First-principles data

At the DFT (r2SCAN) level, Be₃PtSi₂Ti₃ (space group P-62m) shows an atomic volume of 13 Å³/atom.
In the lab, GeAs (C2/m) shows a highest zone-centre phonon of 308 cm⁻¹ (single crystal, polarized Raman). At the r2SCAN+rVV10 level, monoclinic germanium monoarsenide (remark: without LO-TO splitting) shows a highest optical phonon frequency at Γ of 310 1/cm.
According to r2SCAN+rVV10, Ba2Se3S (space group Fmm2) has a heat of formation of -1.6 eV atom⁻¹.
At the r2SCAN, from the optical spectrum level, MoNiP (space group P-62m) shows an intraband plasma frequency of 2.63 eV.